DFT results

GGA-PBEsol run on MgHg2Zn3Te6 (P3m1) finished: elastic modulus C13 = 27.55 GPa, elastic modulus C33 = 83.37 GPa, elastic modulus C44 = 13.44 GPa, VRH Poisson's ratio = 0.332, polycrystalline longitudinal sound velocity = 3.259 km/s, polycrystalline transverse sound velocity = 1.635 km/s
HSE run on Sr2Sc3InO8 (Cm), under biaxial strain of +2.25% in the (100) plane finished: lowest ω_opt(Γ) (< 0 if imaginary) = 77.12 cm^-1
r²SCAN run on GeO2 (Ima2), -2% uniaxial strain along [100] finished: volume = 19.4 A^3/atom [measured: unstrained GeO2 (P42/mnm): volume = 9.23 Å³/atom (diffraction)]
HISS run on Ti3RuCN3 (P4mm) finished: volume = 9.5 A^3/atom
SCAN run on IrNiCuAl (F-43m) finished: D(E) averaged from about 0.2 eV below to about 0.2 eV above EF = 0.434 states/eV per atom, mean magnitude of the group velocity on the Fermi surface = 4.739 10⁵ m/s
optB88-vdW run on Sc2MoN4 (Fddd) (remark: doubtful: it includes the strain energy of another functional's geometry) finished: formation energy = -1.30 eV/atom
GGA-PBEsol run on Co2LiSn (Fm-3m) (remark: without LO-TO splitting) finished: ω_max(Γ) = 438 cm^-1
r²SCAN run on In5As4Sb (I-4), strained +2.4% in shear between [001] and [110] (remark: without LO-TO splitting) finished: ω_max(Γ) = 220 cm^-1
GGA-PBEsol run on Pt3RhCu2Al6 (I4mm), +1% biaxial strain in the (001) plane finished: volume = 13.8 A^3/atom
GGA-PBEsol run on CdBe4S2Se3 (Imm2), -3% uniaxial strain along [010] finished: volume = 17.3 A^3/atom
SG4 run on VPdSi2 (P4/mmm) finished: formation energy = -0.44 eV/atom
GGA-PBEsol run on Ba2MgAu (P3m1) finished: volume = 41.3 A^3/atom
r²SCAN run on Au2CuSn (P4/mmm) finished: basal-plane ρλ = 9.557 10⁻¹⁶ Ω m², ρ0λ along c = 8.984 10⁻¹⁶ Ω m²
r2SCAN+D3(BJ) run on WSeTe (C2/m), -3% biaxial strain in the (100) plane finished: volume = 23.0 A^3/atom
vdW-DF-C09 run on Ti8Fe2ZnCd (I4/mmm) finished: volume = 15.2 A^3/atom
HSEsol run on BeLi2Cl4 (I-42m) (remark: doubtful) finished: harmonic mean of the directional hole effective masses = 2.805 mₑ
r²SCAN run on LuAuOS (Cmme) finished: calculated smallest direct gap = 0.590 eV
GGA-PBEsol run on cubic vanadium carbide finished: D(E) averaged from about 0.4 eV below to about 0.4 eV above EF = 0.546 states/eV per atom, highest phonon frequency at q = 0 for the cell used in the calculation = 655.1 cm^-1
GGA-PBEsol run on TiNb2Mo3 (Cmm2), under biaxial strain of +2.4% in the (100) plane finished: volume = 16.6 A^3/atom
PET-MAD-S 1.6 (machine-learned potential) run on indium antimonide (Cmc2_1) finished: volume = 35.0 A^3/atom [measured: InSb (F-43m): volume = 33.98 Å³/atom (diffraction)]
AM05 run on YZn2Ga2 (I4/mmm), at a pressure of 4.5 GPa finished: D(E) averaged from about 0.2 eV below to about 0.2 eV above EF = 0.227 states/eV per atom
HISS run on K2BaMoWO8 (R3m) (remark: doubtful: the cell and its end members may not have kept one structure) finished: enthalpy of mixing ΔH_mix from the R-3m end members K2BaMo2O8 and K2BaW2O8 = 0.141 meV/atom
BLYP run on PdNi2Tl (P4/mmm) finished: volume = 15.9 A^3/atom
MACE-MPA-0 (machine-learned potential) run on In2B3AsBi4 (R3m) (remark: without LO-TO splitting) finished: ω_max(Γ) = 491 cm^-1